trigonal ordered ZrS<sub>0.8</sub>Se<sub>1.2</sub> in P3m1, trigonal was studied in LC-ωPBE, where its calculated band gap E<sub>g</sub> equals 5.47 eV. tetragonal ordered W<sub>1.5</sub>Mo<sub>1.5</sub>Pt in P-4m2, tetragonal (+2.4% (001) biaxial strain) was studied in LAK, where its calculated band gap E<sub>g</sub> equals 0.00 eV. B2PAs in P3m1 (+1.2% biaxial strain in the (0001) plane) was studied in PBEsol, where its calculated band gap E<sub>g</sub> equals 0.86 eV. Within HSE06, orthorhombic MoAu<sub>2</sub> in Immm, orthorhombic (cell parameters taken from MoPd<sub>2</sub>) is found to have a calculated band gap E<sub>g</sub> of 0.00 eV. Within r²SCAN, monoclinic AgSnZnMnSe<sub>4</sub> in C2, monoclinic (parallel spins) is found to have a calculated band gap E<sub>g</sub> of 0.00 eV. rhombohedral MgIn<sub>2</sub>CdCl<sub>6</sub> in R3, rhombohedral was studied in HSE06, where its calculated band gap E<sub>g</sub> equals 3.45 eV. hexagonal PbRhO<sub>3</sub> in P6<sub>3</sub>/mmc, hexagonal was studied in PBEsol+DMFT, where its calculated band gap E<sub>g</sub> equals 0.00 eV. Within HSE06, MnZr3O8 in R-3m is found to have a calculated band gap E<sub>g</sub> of 2.24 eV. tetragonal Au<sub>4</sub>ZrS<sub>4</sub> in I-42m, tetragonal was studied in TPSS, where its calculated band gap E<sub>g</sub> equals 0.00 eV. monoclinic Cd<sub>2</sub>Zr<sub>3</sub>O<sub>8</sub> in C2/m, monoclinic (+1% (010) biaxial strain) was studied in HSE06, where its calculated band gap E<sub>g</sub> equals 4.72 eV. Within HSE06, A15 V3Pt in Pm-3n (at 6 GPa) is found to have a calculated band gap E<sub>g</sub> of 0.00 eV. Experiment gives V3Pt (Pm-3n) at ambient pressure a band gap of 0 eV (a metal, no gap). trigonal CsCaBiBr<sub>6</sub> in P312, trigonal was studied in HSE06, where its calculated band gap E<sub>g</sub> equals 4.50 eV. orthorhombic ZrTi<sub>2</sub>Pt in Ama2, orthorhombic (cell parameters taken from Ti<sub>2</sub>VPt) was studied in HSE06, where its calculated band gap E<sub>g</sub> equals 0.00 eV. Within r²SCAN+D3(BJ), triclinic CH<sub>8</sub>N<sub>4</sub>O<sub>4</sub>Te in P-1, triclinic (ε<sub>biax</sub> = +2% in the (100) plane, all other strains zero) is found to have a calculated band gap E<sub>g</sub> of 3.42 eV. monoclinic C<sub>6</sub>HI<sub>2</sub>N<sub>3</sub>O<sub>6</sub> in C2, monoclinic was studied in HISS+SOC, where its calculated band gap E<sub>g</sub> equals 2.89 eV. Within sX-LDA, rhombohedral H<sub>6</sub>SeSBr<sub>2</sub> in R3m, rhombohedral (-1% (0001) biaxial strain) is found to have a calculated band gap E<sub>g</sub> of 4.90 eV. Within r²SCAN, tetragonal Ta<sub>4</sub>Ru<sub>5</sub>Al in P4/mmm, tetragonal is found to have a calculated band gap E<sub>g</sub> of 0.00 eV. rhombohedral CoPtGeSi<sub>3</sub> in R3m, rhombohedral was studied in HSE06, where its calculated band gap E<sub>g</sub> equals 0.00 eV. Within HSE06, cubic ordered Si<sub>0.5</sub>Sn<sub>0.5</sub> in F-43m, cubic (-0.75% (111) biaxial strain) is found to have a calculated band gap E<sub>g</sub> of 1.11 eV. Within OFR2, tetragonal V<sub>2</sub>Pd<sub>3</sub> in I4/mmm, tetragonal is found to have a calculated band gap E<sub>g</sub> of 0.00 eV. hexagonal Ta<sub>3</sub>Ru<sub>3</sub>GeSi<sub>2</sub> in P-62m, hexagonal (cell parameters taken from Hf<sub>3</sub>Ru<sub>3</sub>GeSi<sub>2</sub>) was studied in PBEsol, where its calculated band gap E<sub>g</sub> equals 0.00 eV. trigonal CoAg<sub>2</sub>CuSn<sub>4</sub> in P3m1, trigonal was studied in HSE06, where its calculated band gap E<sub>g</sub> equals 0.00 eV. Within r²SCAN, tetragonal Sr<sub>4</sub>Au<sub>3</sub>Sb in I4/mmm, tetragonal is found to have a calculated band gap E<sub>g</sub> of 0.00 eV. monoclinic Sr<sub>2</sub>CuN<sub>2</sub>O<sub>8</sub> in C2/m, monoclinic was studied in PBEsol0, where its calculated band gap E<sub>g</sub> equals 3.91 eV.